We ran r²SCAN+rVV10 on Ta$_2$AsSe$_2$ (R3m) and found that its mean atomic volume is 20 Å^3/atom.

We ran DFT-r2SCAN on TlVO$_3$·H$_2$O (P2$_1$) and found that its formation energy is -1.7 eV/atom.

When AgBa$_2$O$_2$I (R$\bar{3}$m) is calculated with r²SCAN+rVV10, the mean atomic volume is 28 Å^3/atom.

We ran our DFT code (PBEsol) on C: diamond with 1 B and 1 S added, and 4 C removed, structure 6ceaf6 and found that its total energy change from the initial state is -0.75 eV.

When elpasolite Cs$_2$NaScBr$_6$ is calculated with DFT-r2SCAN, the mass density is 3.95 g/cm³, the formation energy with respect to competing phases is -12 meV per atom and the atomisation energy per atom is 3.48 eV/atom.

When CuHg (Pm$\bar{3}$m) is calculated with DFT-r2SCAN, the formation energy is 0.2 eV/atom.

When NaAg$_2$ (Fd$\bar{3}$m) is calculated with DFT-r2SCAN, the mean atomic volume is 21 Å^3/atom. In experiments on NaAg2 (Fd-3m), the volume is 20.72 Å³/atom (diffraction).

When LaSbTe (I4/mmm) is calculated with r²SCAN+rVV10, the mean atomic volume is 31 Å^3/atom.

We ran DFT-r2SCAN on Cu2Zn2O3 (C2) and found that its net magnetization is 0.0 Bohr magnetons per atom.

We ran r²SCAN+U on NaNi$_2$MnO$_6$ (C2) and found that its net magnetization is 0.0 Bohr magnetons per atom.

When strained In$_4$AsP$_3$ with ε = +1.8% is calculated with golden rule with model ε(q) on k·p from HSE with spin-orbit coupling, exact exchange interpolated by composition, the log₁₀ C$_{eeh}$ (direct) is -29.75 cm⁶/s.

When Rb$_2$B$_4$N$_4$S (P6$_3$/mmc) is calculated with DFT-HSE06, the computed energy gap is 2.3 eV.

We ran DFT-r2SCAN on SrMgSi (Pnma) and found that its net magnetization is 0.0 Bohr magnetons per atom.

We ran VASP (PBEsol with hybrid band edges) on a crystal of WS$_2$ grown at anion share 0 and a temperature of 900 °C, with tantalum doping of 10^20 per cm³ (remark: in holes, at the solubility limit) and found that its log₁₀ of the upper limit on doping in cm⁻³ is 19.92.

We ran HSE06+D3 on Cu3TaTe2Se2 (Cmm2) and found that its computed energy gap is 1.8 eV.

We ran HSE06 momentum matrix elements and transition energies on Ba in Al4Ga26In6N36 and found that its radiative electron capture rate constant is 0.0611 10⁻¹³ cm³/s.

We ran r²SCAN, against HSE06's band edges on a H interstitial in antifluorite Li$_2$Po and found that its donor level below the CBM is 1.45 eV, its acceptor transition level relative to the valence band maximum is 1.19 eV and its trap depth of the deepest defect level, relative to the nearest band edge is 1.19 eV.

We ran r²SCAN+rVV10 on KCoO$_2$ (R$\bar{3}$m) and found that its net magnetization is 0.0 Bohr magnetons per atom.

When La$_2$RhIr (110) (Fm$\bar{3}$m) is calculated with r²SCAN+rVV10, the WF is 3.0 eV.

When La$_2$NiSb (Pnma) is calculated with r²SCAN+rVV10, the mean atomic volume is 28 Å^3/atom.

When IrTe2 (P-1) is calculated with DFT-r2SCAN, the net magnetization is 0.0 Bohr magnetons per atom.

When Ag(0.12% Sb) alloy with 80 nm grains separated by Σ5(100) twist boundaries is calculated with VASP (PBEsol) with Borisov's relation, the silver activation energy at the solute coverage after annealing is 0.581 eV, the residual solute content in the grains is 0.119 at% and the energy change on segregation is -0.138 eV.

We ran DFT-r2SCAN on Ca4Al3Si3 (P-3m1) and found that its formation energy is -0.4 eV/atom.

We ran DFT-r2SCAN on the (10-1) surface of NbP2 (C2/m) and found that its WF is 5.3 eV.

When HfO2: monoclinic HfO2 with 1 Ag, 1 C, 1 O and 1 H added, in charge state +2, structure 8f125a is calculated with our DFT code (PBEsol), the total energy change from the initial state is -5.78 eV.

We ran r²SCAN+rVV10 on CsLuCdTe$_3$ (Cmcm) and found that its mass density is 6.16 g/cm³, its formation energy with respect to competing phases is -13 meV per atom and its atomisation energy per atom is 3.61 eV/atom. Experiment gives it a density of 6.106 g/cm³ (orthorhombic, calculated from X-ray cell).

We ran DFT-r2SCAN on Ba$_2$PdAu (P2$_1$/m) and found that its mean atomic volume is 32 Å^3/atom.

When La/MgS(3 ML)/Si(110) is calculated with DFT-PBEsol, the log10 of the gap-state density at midgap is 12.95 per eV and cm² and the interface separation work (W$_{sep}$) is 1.40 J/m^2.

We ran DFT-r2SCAN on CaPtAl$_4$Si$_2$ (0001) (R$\bar{3}$m) and found that its WF is 2.2 eV.

We ran r²SCAN+rVV10 on CoTeI (Pmmn) (remark: the magnetic order is undecided) and found that its maximum on-site magnetic moment is 0.54 Bohr magnetons, its saturation magnetization is 0.00 T, its abs((N_↑ − N_↓)/(N_↑ + N_↓)) at E$_F$ is 0.0 % and its energy of the lowest non-ferromagnetic order relative to the ferromagnetic state is -3 meV per magnetic atom.

When BiNiSe (P2$_1$3) is calculated with r²SCAN+rVV10, the formation energy is -0.3 eV/atom.

When CdBe$_{15}$S$_{16}$ (I$\bar{4}$3m) is calculated with DFT-r2SCAN, the mass density is 2.63 g/cm³ and the formation energy with respect to competing phases is 27 meV per atom.